Ga2O3 [C2/c] (on the lattice of Al2O3) was studied in GLLB-SC, where its theoretical E_gap equals 5.26 eV. Experiment gives unstrained Ga2O3 (phase not stated) a band gap of 4.6 eV (probably optical gap).
Within PET-OMAD-S (machine-learned potential), ordered In₀.₅Ga₀.₂₅Al₀.₂₅P [Pmm2, #25] (remark: without LO-TO splitting) is found to have a highest-frequency Γ mode without LO–TO splitting of 407 1/cm.
Within DFT (PBE), CuAu-ordered GaP₀.₅As₀.₅ [P4̄m2, #115] is found to have a C33 of 112.1 GPa, a C44 of 57.36 GPa, a Poisson's ratio (Hill) of 0.226, an empirical-model Hv of 6.936 GPa, a longitudinal wave speed c_L in a polycrystal of 5.323 km/s and a transverse elastic wave velocity in the polycrystal of 3.167 km/s.
Within MS2, LiRuGa₂ [Fm3̄m, #225] is found to have a volume of 13.3 Å^3/atom. In experiments on it, the volume is 14.03 Å³/atom (diffraction).